Simulation summary

| Crystal | Space group | Case | Theory | Remark | Result | lab value |
|---|---|---|---|---|---|---|
| P4₂/nmc HfO₂(100) on a C2/c Bi₂Se₃O₁₀(100) substrate | - | - | r²SCAN+rVV10 with HSE06 band edges | this method missed its lab check | conduction offset (film less substrate) 2.29 eV | - |
| lutetium hafnium oxide (Lu₄Hf₃O₁₂) | P-1, #2 | niobium at the hafnium position, site 1a at 0 0 0 | r²SCAN with HSE06 band edges | - | unpaired electrons (charge -2) 1 | - |
| BeCdSi₂P₄ | I-4, #82 | - | r2SCAN | - | electron polaron mass 0.45 m_e | - |
| AsO2 | P-1 | - | r²SCAN+rVV10 | - | rms displacement along one axis at 298 K (As) 0.092 Å; rms displacement along one axis at 298 K (O) 0.108 Å | - |
| film of Pt₃Sn(111) on Mo-terminated MoB₂(0001) (rhombohedral MoB₂ type) | - | - | r²SCAN+rVV10 | - | work of adhesion (at most twice the metal's surface energy) 2.75 J/m² | - |
| ScSbTe3 | Pnma | - | r²SCAN + SOC | The undoped crystal's own electrons and holes change the coefficient by 10 μV/K or more up to 10¹⁸ per cm³ at 600 K and up to 10¹⁹ at 900 K, and the second set's often at heavier doping and lower temperature too. Those values hang on the gap, and on giving electrons and holes the same relaxation time. r2SCAN usually makes a gap too narrow. HSE06 gives these bands a gap of 0.95 eV | undoped Seebeck coefficient (a, 300 K) 537 μV/K; undoped Seebeck coefficient (b, 300 K) -250 μV/K | - |
| Sc5Si3 on F-terminated diamond(111) | - | - | r²SCAN with HSE06 band edges | this method failed its lab check | electron barrier 0.52 eV | - |
| calcium iridium copper germanide (CaIrCuGe₂) | I-4m2, #119 | - | r2SCAN | - | quadrupole coupling size (Ir) 238 MHz; highest NQR line (Ir) 119 MHz | - |
| MnSeO4·H2O | C2/c | at 300 K | r²SCAN+U | - | median free path (heat carriers) 11 nm; median lifetime (heat carriers) 5.4 ps | - |
| bowieite (Rh₂S₃) | - | on the r2SCAN structure | G0W0 from r²SCAN | - | calculated least direct gap 0.76 eV | band gap 0.8 eV (300 K, thermal activation) |
| tungsten oxide (WO₃) | P2₁/c, #14 | yttrium at the tungsten position, in the growth that favours it most | r²SCAN with HSE06 band edges | - | formation energy with Fermi level at valence band top (charge +2) 3.34 eV; formation energy with Fermi level at valence band top (charge +1) 4.26 eV; formation energy with Fermi level at valence band top (charge 0) 5.12 eV; formation energy with Fermi level at valence band top (charge -3) 9.58 eV | - |
| vanadium iron aluminum silicide (VFe₄AlSi₂) | R-3m, #166 | - | HSE06 + SOC | - | undoped carriers of each sign (900 K) 1.3e+17 per cm³ | - |
| intermetallic LaFe₂Al | R3m, #160 | - | r²SCAN + SOC | - | orbital moments (spins along c, La) -0.013 μB; orbital moments (spins along c, Al) -0.004 μB; orbital moments (spins along a, La) -0.014 μB; orbital moments (spins along a, Al) -0.002 μB | - |
| CdSnAsP | I212121 | - | r²SCAN+rVV10 | - | rms displacement at 298 K (As, a) 0.105 Å; rms displacement at 298 K (As, b) 0.106 Å; rms displacement at 298 K (As, c) 0.105 Å; rms displacement at 298 K (P, a) 0.103 Å; rms displacement at 298 K (P, b) 0.101 Å; rms displacement at 298 K (P, c) 0.106 Å | - |
| intermetallic Ba₂CuGa | Cm, #8 | - | r²SCAN+rVV10 | - | cohesive energy 3.15 eV/atom; states at Fermi level 0.60 per eV per atom; unenhanced Sommerfeld coefficient 5.68 mJ/(mol K²); density 4.54 g/cm³ | - |
| rubidium copper zirconium sulfide (RbCuZrS₃) | Cmcm, #63 | on the r2SCAN structure | G0W0 and the Bethe-Salpeter equation, for the lowest exciton, which may be dark or indirect | - | calculated optical gap 1.47 eV | band gap 1.44 eV (diffuse reflectance) |
| Al4CON2 | I-42m | - | r2SCAN | signs depend on the cell's orientation | ions' part of the Pockels coefficient (r41) -0.73 pm/V; ions' part of the Pockels coefficient (r63) -0.71 pm/V | - |
| C₃₀H₁₆CuN₆O₂ | P-1, #2 | - | r²SCAN+rVV10 shifted to the HSE06 gap | - | onset of direct absorption at 10 per μm 0.91 eV | - |
| cadmium tin fluoride (CdSnF₆) | R-3, #148 | aluminum at the tin position, in the growth that favours it most | r²SCAN with HSE06 band edges | further charges may be stable | formation energy with Fermi level at valence band top (charge 0) 1.07 eV | - |
| interface between a-Al₀.₇Si₀.₃O₁.₆₅ and InP | - | - | r2SCAN | a learned potential made the glass; this method failed its lab check | insulator density 2.523 g/cm³; insulator's optical permittivity 2.377 | - |
| cerium hafnium oxide (CeHf₇O₁₆) | P1, #1 | - | r2SCAN | - | hole polaron mass 6.8 m_e | - |
| VOF₃ | Pc, #7 | - | r²SCAN+rVV10 | - | rms displacement along one axis at 298 K (V) 0.099 Å; rms displacement along one axis at 298 K (O) 0.125 Å; rms displacement along one axis at 298 K (F) 0.135 Å | - |
| C₅H₅AuClOP | Fdd2, #43 | - | r²SCAN+rVV10 | - | field gradient Vzz (Au) -50.5 ×10²¹ V/m²; field gradient's asymmetry (Au) 0.10; quadrupole coupling size (Au) 668 MHz; highest NQR line (Au) 335 MHz | - |
| AgHg₃SbO₆ | R-3c, #167 | - | r2SCAN | - | field gradient Vzz (Hg) -60.5 ×10²¹ V/m²; field gradient's asymmetry (Hg) 0.11; quadrupole coupling size (Hg) 566 MHz; highest NQR line (Hg) 284 MHz | - |